According to r²SCAN+rVV10, PPbF7 (P-1) has a volume of 12.1 Å³ per atom. According to r2SCAN, Mo4InAlC2 (P-6m2) has a volume of 13.9 Å³ per atom. According to rVV10, Co4Zn (I4/m) (spins parallel) has a volume of 11.5 Å³ per atom. At the vdW-DF-cx level, Y2Ni5Si2 (P4/mmm) shows a volume of 14.3 Å³ per atom. At the EAM (force field) level, CoCu3Al6 (P3m1) shows a volume of 15.8 Å³ per atom. According to WC, ZnSnP14 (Pnma) (-1.5% axial strain in the [010] direction) has a volume of 19.4 Å³ per atom. At the PBEsol level, CoAsS (P213) shows a volume of 13.9 Å³ per atom. Experimentally, CoAsS (Pca21) has a volume of 14.51 Å³/atom (diffraction). According to SCAN+rVV10, GeAs4STe6 (P-3m1) ((0001) biaxial strain, ε = +1%) has a volume of 26.6 Å³ per atom.